When unstrained LaFeO3 (Pnma) is measured, the ordered moment is 4.6 μB (for Fe).
Task: estimate the HSE06 hybrid DFT result for rhombohedral LaFeO3 (R-3c) (-1% uniaxial strain along [0001]).
Answer: maximum local spin moment 4.187 μ_B

Task: estimate the TASK result for NiC2N2SeS (Cm) (+1.5% uniaxial strain along [010]).
Answer: maximum local spin moment 1.471 μ_B

Task: estimate the r2SCANh result for Rb2MnSnS4 (I-42m).
Answer: maximum local spin moment 4.495 μ_B

Task: estimate the r2SCAN meta-GGA result for Tl2RbGd3S6 (C2/m).
Answer: maximum local spin moment 7.000 μ_B

Task: estimate the PBEsol+U result for CuMoFr2I6 (Fm-3m) (at 0.5 GPa) (remark: not the ground state).
Answer: maximum local spin moment 2.370 μ_B

Task: estimate the HSE06 hybrid DFT result for AgMnO2 (C2/m) (-2% biaxial strain in the (100) plane) (remark: not the ground state).
Answer: maximum local spin moment 3.493 μ_B, strain energy 7.074 meV per atom and avg. in-plane stress (+ = tension) -4.354 GPa

Q: What does N12-SX give for Ag3Ti2Hf (P4/mmm) (on the lattice of HfTi2Zn3)?
A: The maximum local spin moment is 0.851 μ_B.

Task: estimate the DFT-LDA result for MnSrCs2Br6 (Fm-3m).
Answer: maximum local spin moment 4.349 μ_B

Task: estimate the r2SCAN+rVV10 result for MnSiO3 (manganese metasilicate) (R-3) (-0.8% biaxial strain in the (0001) plane).
Answer: maximum local spin moment 4.477 μ_B

Q: What does r2SCAN+SOC give for BiOsBa2O6 (R-3) (at 1.5 GPa) (remark: not the ground state)?
A: The maximum local spin moment is 2.043 μ_B and the magnitude of the largest atomic orbital magnetic moment is 0.081 μ_B.

Q: What does DFT (PBEsol) give for NiCdC2O6 (R-3) (+2% biaxial strain in the (0001) plane, other dimensions held)?
A: The maximum local spin moment is 1.605 μ_B and the avg. in-plane stress (+ = tension) is 6.207 GPa.

Q: What does PBEsol+SOC give for AgMn2InTe4 (I-42m)?
A: The maximum local spin moment is 4.154 μ_B and the magnitude of the largest atomic orbital magnetic moment is 0.032 μ_B.

Q: What does DFT (PBEsol) give for CoP2O6 (cobalt metaphosphate) (P-31m) (on the lattice of CoAs2O6)?
A: The maximum local spin moment is 2.638 μ_B.

Experiment gives unstrained NiWO4 (P2/c) an ordered moment of 2.25 μB (single crystal, for Ni, single-crystal neutron diffraction).
Q: What does r2SCAN meta-GGA give for monoclinic nickel tungstate (+3% biaxial strain in the (100) plane, other dimensions held) (remark: not the ground state)?
A: The maximum local spin moment is 1.703 μ_B, the strain energy is 23.69 meV per atom and the avg. in-plane stress (+ = tension) is 11.15 GPa.

Task: estimate the MS1 result for K2NaCuF6 (Fm-3m).
Answer: maximum local spin moment 1.189 μ_B

Q: What does DFT (PBEsol) give for NiSnF6 (R-3) (-3% uniaxial strain along [0001])?
A: The maximum local spin moment is 1.688 μ_B, the strain energy is 2.056 meV per atom and the longitudinal stress in uniaxial tension (+) or compression (−) is -1.610 GPa.

Q: What does PBEsol+U give for SnMnTl2S4 (I-42m)?
A: The maximum local spin moment is 4.523 μ_B.

Q: What does HSE06 hybrid DFT give for RuNaF6 (P312)?
A: The maximum local spin moment is 1.898 μ_B.

Q: What does DFT (PBEsol) give for AlFe2Ta (Fm-3m) (on the lattice of VFe2Al)?
A: The maximum local spin moment is 0.000 μ_B.

Task: estimate the HSE06+D3(BJ) result for MoZr3S4Se2Te2 (P1).
Answer: maximum local spin moment 1.364 μ_B

Task: estimate the BEEF-vdW result for Co2Rb3CsO4 (Amm2).
Answer: maximum local spin moment 2.290 μ_B

Task: estimate the MVS result for CuMgF4 (P21/c).
Answer: maximum local spin moment 0.807 μ_B

Q: What does r2SCAN meta-GGA give for AuCrSe4 (P2/m)?
A: The maximum local spin moment is 2.991 μ_B.

Q: What does HSE06 hybrid DFT give for Sn2Ni2BaO7 (I4/mmm) (remark: not the ground state)?
A: The maximum local spin moment is 1.755 μ_B.

Q: What does r2SCAN+D3(BJ)-ATM give for O (oxygen) (P42/mnm) (at 3 GPa)?
A: The maximum local spin moment is 0.657 μ_B.

Task: estimate the optB86b-vdW+U result for MnFrBr3 (P63/mmc) (remark: not the ground state).
Answer: maximum local spin moment 4.582 μ_B

Q: What does sX-LDA give for WFeF6 (Fm-3m)?
A: The maximum local spin moment is 4.572 μ_B.

Q: What does HSE06 hybrid DFT give for NiCuV (P-6m2) (on the lattice of VPtNi) (remark: doubtful)?
A: The maximum local spin moment is 0.834 μ_B.

Q: What does DFT (PBEsol) give for Re2SrBa2O8 (R-3m) (remark: not the ground state; doubtful: two programs disagree under PBEsol)?
A: The maximum local spin moment is 0.831 μ_B.

Q: What does r2SCAN+rVV10 give for Mn2Sr2OTe2F2 (I4/mmm) (-1.5% uniaxial strain along [110])?
A: The maximum local spin moment is 4.110 μ_B, the strain energy is 1.418 meV per atom and the longitudinal stress in uniaxial tension (+) or compression (−) is -1.535 GPa.

Task: estimate the HSE06 hybrid DFT result for CeRbS2 (R-3m) (+2.4% uniaxial strain along [1-100], other dimensions held).
Answer: maximum local spin moment 0.985 μ_B, strain energy 3.827 meV per atom and longitudinal stress in uniaxial tension (+) or compression (−) 1.875 GPa

Task: estimate the DFT-LDA result for CrRb2F5 (P4/mmm).
Answer: maximum local spin moment 2.923 μ_B